{"compound": "h-BN", "space_group": "P63/mmc", "system": "-0.5% biaxial strain in the (0001) plane", "method": "HSE06@PBE", "calculated minimum direct energy gap [eV]": 4.882, "experiment": "BN (hexagonal (layered), P63/mmc): smallest direct gap = 6.42 eV (film, 300 K, photocurrent excitation spectroscopy)"}
{"compound": "orthorhombic ordered HfSn0.5Ge0.5O4", "space_group": "Cmmm", "system": "-1.5% biaxial strain in the (010) plane", "method": "r2SCAN meta-GGA", "directional harmonic mean hole mass ⟨1/mh*⟩⁻¹ [m_e]": 1.728}
{"compound": "trigonal STeV", "space_group": "P-3m1", "method": "DFT-LDA", "remark": "doubtful; without LO-TO splitting", "ω_max(Γ) [cm⁻¹]": 388}
{"compound": "orthorhombic FeNiPdRh", "space_group": "Pmmm", "method": "GGA-PBEsol", "mean atomic volume [Å³ per atom]": 13}